Calculated properties

FeSi-type PdGa | BEEF-vdW | ΔH<sub>f</sub> -0.6 eV/atom; vs experiment: formation enthalpy = -143.2 kJ/mol (powder, direct synthesis calorimetry)
Tl<sub>2</sub>CdSnSe<sub>4</sub> (I-42m) | LAK | ΔH<sub>f</sub> -0.6 eV/atom
hexagonal Laves phase TaFe<sub>2</sub> | BEEF-vdW | ΔH<sub>f</sub> -0.2 eV/atom; vs experiment: formation enthalpy = -0.199 eV/atom (298 K)
tin(IV) fluoride (I4/mmm) | HSE | ΔH<sub>f</sub> -2.5 eV/atom; vs experiment: formation enthalpy = -1171 kJ/mol
eulytine (bismuth orthosilicate) | vdW-DF2 | ΔH<sub>f</sub> -2.2 eV/atom
LaB6 (Pm-3m) | r2SCAN+rVV10 | ΔH<sub>f</sub> -0.6 eV/atom; vs experiment: formation enthalpy = -400.4 kJ/mol (298 K, solution calorimetry in Pt)
cyanospinel potassium tetracyanomercurate | GGA-PBEsol | ΔH<sub>f</sub> 0.1 eV/atom; vs experiment: formation enthalpy = -32.2 kJ/mol, or -0.0303 eV/atom
cesium hydroxide (Cmc2<sub>1</sub>) | PET-MAD (a learned potential that was trained on r2SCAN), at its own relaxed structure and not DFT's | ΔH<sub>f</sub> -1.4 eV/atom; vs experiment: CsOH (Cmcm): formation enthalpy = -406.7 kJ/mol (298 K)